Calculated properties

formula; symmetry; system; measured; method; remark; result
F4LuS4Sc3; I4mm, #107; biaxial ε∥ = +0.75%, (110) plane; -; r2SCAN meta-GGA; -; "cell parameter a 5.064 Å; unit-cell parameter c 13.36 Å; density ρ 4.983 g/cc; mean NN distance 2.439 Å; shortest Sc–neighbor distance in the first coordination shell 2.308 Å; longest center-to-vertex distance in the Sc coordination polyhedron 2.368 Å"
AlAuMg; Cmcm, #63; -; -; DFT (PBEsol); -; "near-Fermi-level density of states (DOS, window half-width ≈ 0.2 eV) 0.293 states/eV per atom; polarization-averaged intraband plasma energy 6.267 eV; ρ0λ averaged over transport directions 11.96 10⁻¹⁶ Ω m²"
Ba2CuZn; P4/mmm, #123; -; -; DFT-LDA; doubtful; average vF 3.770 10⁵ m/s
SrTa2O6; P4/mmm; -; -; DFT (PBEsol); without LO-TO splitting; highest-frequency Γ mode without LO–TO splitting 899 cm-1
CMo2Si; Imm2, #44; -; -; HSE03; -; calculated band-gap energy 0.00 eV
NaSe2Tl; P-6m2, #187; -; -; PET-OMAD-S (machine-learned potential); -; "Hill shear modulus 5.16 GPa; isotropic Young's modulus in the Voigt–Reuss–Hill (VRH) scheme 14.37 GPa; elastic modulus C11 31.97 GPa; elastic modulus C12 20.54 GPa; elastic modulus C13 17.18 GPa; elastic modulus C33 27.88 GPa"
Cl6CsPb2Tl; R3, #146; -; -; r2SCAN meta-GGA; without LO-TO splitting; highest-frequency Γ mode without LO–TO splitting 245 cm-1
Na2Rh; Fm-3m, #225; pressurized to 4 GPa; -; SCAN; -; net magnetic moment μ 0.30 Bohr magnetons per atom
double perovskite GeLa2MgO6; -; pressurized to 10 GPa; -; r2SCAN meta-GGA; without LO-TO splitting; highest-frequency Γ mode without LO–TO splitting 786 cm-1
PtZnIn; F-43m; -; -; DFT (PBEsol); doubtful: two programs disagree under PBEsol; EPC constant λ 0.421
MgZn3O4; P3m1; -; Mg0.25Zn0.75O (alloy, wurtzite, P63mc): band gap 3.8 eV (film, 300 K, optical absorption); DFT (PBEsol); -; calculated band-gap energy 1.14 eV
Ga2SbSe4; I4/m; -; -; DFT (PBEsol); -; near-Fermi-level density of states (DOS, window half-width ≈ 0.4 eV) 0.370 states/eV per atom